DFT results

chalcopyrite AgGaTe₂ by HSE06+D3 -> calculated E_gap 1.39 eV [measured: band gap 1.32 eV (chalcopyrite, 300 K)]
Fe5Ni7 (space group C2/m) by the RPA on the volume (on r2SCAN's orbitals) -> RPA equilibrium volume 11.48 Å³/atom
Cu2 S1 Se2 Sn1 (space group Cmc2₁, no. 36), (010) facet by DFT (r2SCAN) -> surface energy γ 0.32 J m⁻²
NaCa2 (space group P4/nmm) by DFT (r2SCAN) -> bulk modulus K 13 GPa
L21 Fe₂MnSi by DFT (r2SCAN) -> cell volume per atom 10.8 Å³/atom [measured: volume 10.92 Å³/atom (diffraction)]
As2 Ba1 Ca1 Mg1 (space group Cmc2₁, no. 36), (010) facet by r2SCAN+rVV10 -> surface energy γ 0.83 J m⁻²
Cr3 Nb1 S8 (space group R3̄m, no. 166), (011̄2) facet by DFT (r2SCAN) -> surface energy γ 0.34 J m⁻²
Th3TlC2 (space group P63/mmc), (10-10) surface by DFT (r2SCAN) (remark: perhaps lowered by a distortion) -> surface energy γ 1.00 J m⁻²